{"formula": "FeCuF6", "sg": "P2/c, #13", "xc": "r2SCAN+U", "cell volume per atom [Å³ per atom]": 11.9}
{"formula": "Zr3Lu2O9", "sg": "P1, #1", "xc": "r2SCAN", "cell volume per atom [Å³ per atom]": 12.2}
{"formula": "Zn3Pd2Rh", "sg": "P4/mmm, #123", "case": "NM calculation", "xc": "r2SCAN", "cell volume per atom [Å³ per atom]": 13.7}
{"formula": "Mn4NiO8", "sg": "R-3m, #166", "xc": "r2SCAN+rVV10", "cell volume per atom [Å³ per atom]": 10.9}
{"formula": "FeZrCl6", "sg": "P-31c", "experiment": "volume = 25.20 Å³/atom (diffraction)", "xc": "r2SCAN+U", "cell volume per atom [Å³ per atom]": 26.8}
{"formula": "YPt4Al4", "sg": "P4/nmm", "xc": "r2SCAN", "cell volume per atom [Å³ per atom]": 16.6}
{"formula": "AuBrF", "sg": "C2/m, #12", "xc": "rev-vdW-DF2", "cell volume per atom [Å³ per atom]": 22.3}
{"formula": "SrSi2", "sg": "R-3m", "experiment": "SrSi2 (P4332): volume = 23.04 Å³/atom (diffraction)", "xc": "r2SCAN", "cell volume per atom [Å³ per atom]": 24.9}
{"formula": "TaTl3S4", "sg": "I-43m, #217", "experiment": "volume = 28.20 Å³/atom (diffraction)", "xc": "r2SCAN", "cell volume per atom [Å³ per atom]": 29.1}
{"formula": "strontium chromite", "sg": "P4/mmm, #123", "xc": "r2SCAN+U", "cell volume per atom [Å³ per atom]": 11.1}
{"formula": "MnBaSbP", "sg": "P4/nmm, #129", "xc": "r2SCAN", "cell volume per atom [Å³ per atom]": 26.9}
{"formula": "OsRuTiGe", "sg": "P4/nmm, #129", "xc": "r2SCAN", "cell volume per atom [Å³ per atom]": 13.9}
{"formula": "Rb2SeCl6", "sg": "Fm-3m, #225", "experiment": "volume = 27.59 Å³/atom (diffraction)", "xc": "r2SCAN", "cell volume per atom [Å³ per atom]": 28.4}
{"formula": "BiLi2Rb", "sg": "Fm-3m, #225", "xc": "r2SCAN", "cell volume per atom [Å³ per atom]": 26.9}
{"formula": "CrFe2Cu3O6", "sg": "C2/m, #12", "xc": "r2SCAN+U", "cell volume per atom [Å³ per atom]": 11.3}
{"formula": "Li5OBr3", "sg": "Imm2, #44", "xc": "PBE", "cell volume per atom [Å³ per atom]": 18.4}